First-principles data

DFT (PBEsol) predicts that ordered AlTa<sub>0.5</sub>Nb<sub>0.5</sub>O<sub>4</sub> (Pnc2, orthorhombic) has a hole eff. mass (directional harmonic avg.) of 1.438 m_e. r2SCAN meta-GGA gives AgSbTi<sub>2</sub>O<sub>6</sub> (R3, rhombohedral) a hole eff. mass (directional harmonic avg.) of 1.538 m_e. LAK predicts that 8H-ZnS has a hole eff. mass (directional harmonic avg.) of 0.484 m_e. Experimentally, ZnS (phase not stated) has a hole mass of 0.59 m_e. r2SCAN meta-GGA gives ordered Mg<sub>0.25</sub>Cd<sub>0.75</sub>S (Pm, monoclinic) a hole eff. mass (directional harmonic avg.) of 0.510 m_e. mBJ gives InAlO<sub>3</sub> (I4/mcm, tetragonal) (remark: doubtful) a hole eff. mass (directional harmonic avg.) of 2.303 m_e. SCAN gives ordered Sn<sub>0.125</sub>Si<sub>0.875</sub>C (Pm, monoclinic) ((001) in-plane biaxial strain of +1.5%) a hole eff. mass (directional harmonic avg.) of 0.653 m_e. r2SCAN+D3(BJ) predicts that InGa3S4 (P3m1) has a hole eff. mass (directional harmonic avg.) of 0.407 m_e. DFT (PBEsol) predicts that SrGa<sub>2</sub>Se<sub>4</sub> (Cccm, orthorhombic) (remark: doubtful) has a hole eff. mass (directional harmonic avg.) of 0.642 m_e. DFT (PBEsol) predicts that MgCdZnO<sub>3</sub> (P3m1, trigonal) ((0001) biaxial strain, ε<sub>∥</sub> = -3%, ε<sub>⊥</sub> = 0) has a hole eff. mass (directional harmonic avg.) of 1.005 m_e and an average in-plane stress (tensile positive) of -12.70 GPa. r2SCAN meta-GGA predicts that BaHI (P4/nmm, tetragonal) (strained +1.12% in shear between [100] and [001]) has a hole eff. mass (directional harmonic avg.) of 0.729 m_e. DFT-LDA predicts that TaNbO<sub>5</sub> (Pmn2<sub>1</sub>, orthorhombic) has a hole eff. mass (directional harmonic avg.) of 2.199 m_e. DFT-LDA predicts that WS<sub>2</sub> (P6<sub>3</sub>/mmc, hexagonal) has a hole eff. mass (directional harmonic avg.) of 0.631 m_e. As measured, WS2 (single layer, P63/mmc) has a hole mass of 0.39 m_e (monolayer, film, 300 K, parabolic fit of ARPES bands). RPBE predicts that SrCaTiO<sub>4</sub> (I4mm, tetragonal) ((001) in-plane biaxial strain of -1%) has a hole eff. mass (directional harmonic avg.) of 1.488 m_e. r2SCAN meta-GGA gives ordered Hg<sub>0.5</sub>Cd<sub>0.5</sub>S<sub>0.75</sub>Se<sub>0.25</sub> (P3m1, trigonal) a hole eff. mass (directional harmonic avg.) of 0.139 m_e. DFT-LDA predicts that NaCuS (P4/nmm, tetragonal) ((001) biaxial strain, ε<sub>∥</sub> = +3%, ε<sub>⊥</sub> = 0) (remark: doubtful: the gap is so narrow that the bands may be inverted) has a hole eff. mass (directional harmonic avg.) of 0.224 m_e. DFT (PBEsol) gives YAlN2 (P3m1) (remark: doubtful) a hole eff. mass (directional harmonic avg.) of 1.903 m_e. PBEsol+D3(BJ) gives ordered ZnGa<sub>0.5</sub>Al<sub>1.5</sub>O<sub>4</sub> (Cm, monoclinic) ((001) in-plane biaxial strain of -0.75%) a hole eff. mass (directional harmonic avg.) of 1.560 m_e. LAK predicts that AlB<sub>3</sub>N<sub>4</sub> (R3m, rhombohedral) has a hole eff. mass (directional harmonic avg.) of 0.857 m_e. WC gives w-AlN ((10-10) in-plane biaxial strain of -0.8%) a hole eff. mass (directional harmonic avg.) of 0.645 m_e. DFT-LDA gives SnZnO<sub>2</sub> (R3m, rhombohedral) (remark: doubtful: the gap is so narrow that the bands may be inverted) a hole eff. mass (directional harmonic avg.) of 0.682 m_e. PW91 gives InGaAlP3 (Imm2) a hole eff. mass (directional harmonic avg.) of 0.224 m_e. r2SCAN meta-GGA gives Sr3Hf2SnO9 (P4/mmm) (+5.4% shear strain between [110] and [001]) a hole eff. mass (directional harmonic avg.) of 1.361 m_e. DFT-LDA gives tetragonal rutile SnO<sub>2</sub> (-3% [001] uniaxial strain) a hole eff. mass (directional harmonic avg.) of 1.375 m_e, a strain energy of 10.81 meV per atom and a uniaxial stress σ (positive in tension) of -9.609 GPa. PBE+rVV10L predicts that ordered Hf<sub>0.5</sub>Zr<sub>0.5</sub>Si<sub>0.5</sub>Ge<sub>0.5</sub>O<sub>4</sub> (I-4m2, tetragonal) has a hole eff. mass (directional harmonic avg.) of 2.598 m_e. r2SCAN meta-GGA predicts that ordered Mg<sub>0.5</sub>Zn<sub>0.5</sub>SiAs<sub>2</sub> (I-4, tetragonal) (-2.4% [110] uniaxial strain) has a hole eff. mass (directional harmonic avg.) of 0.237 m_e, a strain energy of 4.123 meV per atom and a uniaxial stress σ (positive in tension) of -2.463 GPa. LAK predicts that PbCaHf<sub>2</sub>O<sub>6</sub> (P4/mmm, tetragonal) (pressure: 3 GPa) (remark: doubtful) has a hole eff. mass (directional harmonic avg.) of 0.572 m_e. PW91 gives 3C-GaP a hole eff. mass (directional harmonic avg.) of 0.196 m_e. Experiment gives it a hole mass of 0.67 m_e (300 K). TPSS gives BaMoS<sub>4</sub> (I4<sub>1</sub>/a, tetragonal) (-3% [001] uniaxial strain) a hole eff. mass (directional harmonic avg.) of 1.315 m_e. PBE+D3(BJ) gives ordered W<sub>0.5</sub>Mo<sub>0.5</sub>S<sub>0.5</sub>Se<sub>1.5</sub> (P3m1, trigonal) ((0001) in-plane biaxial strain of -0.75%) a hole eff. mass (directional harmonic avg.) of 0.894 m_e, a strain energy of 1.747 meV per atom and an average in-plane stress (tensile positive) of -1.858 GPa. SCAN gives cubic LaAlO3 (Pm-3m) (-2% uniaxial strain along [110]) (remark: doubtful) a hole eff. mass (directional harmonic avg.) of 0.934 m_e. DFT-LDA gives ScGa<sub>2</sub>AlO<sub>6</sub> (R3, rhombohedral) a hole eff. mass (directional harmonic avg.) of 1.970 m_e, a polycrystalline shear modulus in the Voigt-Reuss-Hill approximation of 102.0 GPa, an isotropic Young's modulus in the Voigt–Reuss–Hill (VRH) scheme of 266.3 GPa, a stiffness matrix element C11 of 393.0 GPa and a stiffness matrix element C12 of 184.2 GPa. GFN1-xTB (tight binding) predicts that SnSi5Ge6 (C2) (+2% uniaxial strain along [010]) has a hole eff. mass (directional harmonic avg.) of 0.167 m_e, a strain energy of 2.158 meV per atom and a uniaxial stress σ (positive in tension) of 1.484 GPa.